Computed values

fcc xenon was studied in rVV10 (remark: doubtful), where its hole effective mass (harmonic mean over directions) equals 1.111 mₑ.

Within PET-OMAD-S (machine-learned potential), GaCu2AgS4 (Pmn2_1) (-1% [001] uniaxial strain) is found to have a mean atomic volume of 18.7 Å3/atom.

CrCu4 (I4/m) was studied in r²SCAN, where its net magnetic moment μ equals 0.74 μB per atom.

ordered Mo0.5W0.5N (P-6m2) (pressure: 20 GPa) was studied in HSE06, where its computed energy band gap equals 0.00 eV.

Within HSE06, 1T-SiTe2 (P-3m1) is found to have a N(E) within ~0.2 eV of E_F of 0.328 states/eV per atom and a mean magnitude of the group velocity on the Fermi surface of 5.443 10⁵ m/s.

Within r²SCAN, sanmartinite (zinc tungsten oxide) is found to have a volumetric mass density of 7.859 g cm⁻³, an average nearest-neighbor distance ⟨d_NN⟩ of 1.878 Å, a lattice constant a of 4.680 Å, a lattice constant b of 5.731 Å, a c lattice constant of 4.935 Å and a β (conventional cell) of 90.58 degrees. When it is measured, the density is 7.87 g/cm³ and a = 4.689 Å (single crystal, 293 K, single-crystal X-ray diffraction, on the paper's own axes).

Within vdW-DF3-opt2, Te3Se4 (C2/m) (pressure: 3 GPa) is found to have a N(E) within ~0.2 eV of E_F of 0.306 states/eV per atom.

PtYSiGe (Cm) was studied in MACE-MPA-0 (machine-learned potential), where its mean atomic volume equals 19.3 Å3/atom.

AlIn5N4P2 (P3m1) was studied in r²SCAN, where its computed energy band gap equals 0.00 eV.

MoV2Te6 (P-6m2) was studied in r²SCAN+rVV10 (remark: doubtful: the gap is so narrow that the bands may be crossed or inverted), where its computed energy band gap equals 0.13 eV.

Within PET-OMat-S (machine-learned potential), Al6RuCo5 (Cmmm) is found to have a minimum optical phonon frequency ω_min at the Γ point (imaginary modes negative) of 151.2 cm^-1.

InGdSe2 (R-3m) was studied in MACE-MPA-0 (machine-learned potential), where its bulk modulus B equals 31 GPa.